Computed values

Sr₂ZrTi(BO₃)₄ in #2 was studied in HSE06, on the structure from r2SCAN, where its optical dielectric constant ε∞ calculated with HSE06 equals 3.27.
Within r²SCAN, Ba₂PbTiO₆ in #99 is found to have a density of 7.20 g/cc, an energy relative to competing phases of 8 meV per atom and a cohesive energy Ec of 5.52 eV per atom.
Within r²SCAN, Y₃O₄Br in #63 is found to have a shear elastic modulus of 59 GPa and a Young's modulus of 151 GPa.
Within r2SCAN+rVV10, CdSi₇As₂ in #119 is found to have a ΔHf of -0.03 eV per atom.
Ti₃SnO₈ in #71 was studied in r2SCAN+rVV10, where its volume equals 10.8 Å³/atom.
Li₂CuVS₄ in #16 was studied in r²SCAN, where its shear elastic modulus equals 9 GPa and its Young's modulus equals 23 GPa.
Within r²SCAN, 1T-palladium disulfide in #164 is found to have a theoretical band-gap energy of 0.40 eV. Measurements on PdS2 (Pbca) find a band gap of 0.7 eV.
Within r2SCAN+rVV10, Cu2CdP8 in P-1 is found to have a density of 4.02 g/cc, an energy relative to competing phases of 29 meV per atom and a cohesive energy Ec of 3.59 eV per atom.